Simulation summary

ST12 germanium, (100) surface, hydrogen-terminated film, 5.9 Å thick
functional: hybrid DFT (HSE06)
calculated minimum direct band gap: 2.029 eV

ZnAgAsO4 (space group I-4, #82), (100) surface, 7.5 Å thick film
functional: HISS+SOC
calculated minimum direct band gap: 3.714 eV

Cs2CaCd2S4 (space group C2/m), (010) surface, 8.4 Å film
functional: hybrid DFT (HSE06)
calculated minimum direct band gap: 2.407 eV

ScNbPt2Sn2 (space group Pmn21), (100) surface, 8.8 Å film
functional: hybrid DFT (HSE06)
calculated minimum direct band gap: 0.271 eV

Ca2Ge3O8 (space group C2/m, #12), (110) surface, 15.4 Å thick film
functional: OFR2
calculated minimum direct band gap: 3.246 eV

zinc metagermanate (space group Pnma, #62), (001) surface, 7.5 Å thick film
functional: DFT-LDA
calculated minimum direct band gap: 1.486 eV

KO3Br (space group R3m, #160), (11-20) surface, 11.9 Å thick film
functional: DFT (r2SCAN)
calculated minimum direct band gap: 4.441 eV

In2HgCu2S5 (space group Cm, #8), (010) surface, 5.9 Å thick film
functional: DFT (r2SCAN)
calculated minimum direct band gap: 0.295 eV

lanthanum dititanate, film with its surfaces parallel to the (110) planes, ~12 Å thick, indexed on the ordered crystal's axes, outermost O replaced by S
functional: HISS
calculated minimum direct band gap: 4.864 eV

Ga2In3AsSb4 (space group Imm2, #44), (100) surface, 6.7 Å thick film
functional: hybrid DFT (HSE06)
calculated minimum direct band gap: 0.756 eV

InAgMgSe3 (space group Cm, #8), (010) surface, 6.4 Å thick film
functional: HSE12s
calculated minimum direct band gap: 2.313 eV

BiSbTe3 (space group R3m, #160), two-dimensional crystal, layer count 2
functional: hybrid DFT (HSE06)
calculated minimum direct band gap: 0.850 eV

AlGa2Sb3 (space group P6_3mc, #186), (10-10) surface, 11.2 Å thick film
functional: hybrid DFT (HSE06)
calculated minimum direct band gap: 1.072 eV

AuKCl2 (space group P6_3/mmc, #194), (11-20) surface, 5.0 Å thick film
functional: hybrid DFT (HSE06)
calculated minimum direct band gap: 5.027 eV

CuKH2 (space group C2/m, #12), (110) surface, 8.3 Å thick film
functional: DFT-LDA
calculated minimum direct band gap: 1.684 eV

Cd2ZnSe3, (110) film, about 8 Å thick ({21-30} on the underlying hexagonal axes), with S for the outermost Se
functional: DFT-LDA
calculated minimum direct band gap: 1.652 eV

Cu2SiS3 (space group Fdd2, #43), (010) surface, 11.0 Å thick film
functional: hybrid DFT (HSE06)
calculated minimum direct band gap: 2.430 eV
experiment: bulk Cu2SiS3 (Cc): band gap 2.56 eV (powder)

Zr2NiS4 (space group Cm), (010) surface, 3.6 Å film
functional: hybrid DFT (HSE06)
calculated minimum direct band gap: 1.638 eV

GaAgOS (space group P2_1/c, #14), (001) surface, 8.7 Å thick film
functional: hybrid DFT (HSE06)
calculated minimum direct band gap: 2.973 eV

AlGaSrSe4 (space group P4/nbm, #125), (100) surface, 3.8 Å thick film
functional: hybrid DFT (HSE06)
calculated minimum direct band gap: 3.441 eV

ZrS2I2 (space group P-1)
functional: r²SCAN+D3(BJ)
calculated minimum direct band gap: 1.521 eV

MgBaS2 (space group Pnma, #62)
functional: hybrid DFT (HSE06)
calculated minimum direct band gap: 3.381 eV

PbKP (space group P6_3mc, #186), (11-20) surface, 4.1 Å thick film
functional: HISS
calculated minimum direct band gap: 1.636 eV

In4AlP4Sb (space group Imm2), (010) surface, 8.4 Å film
functional: DFT (PBEsol)
calculated minimum direct band gap: 0.665 eV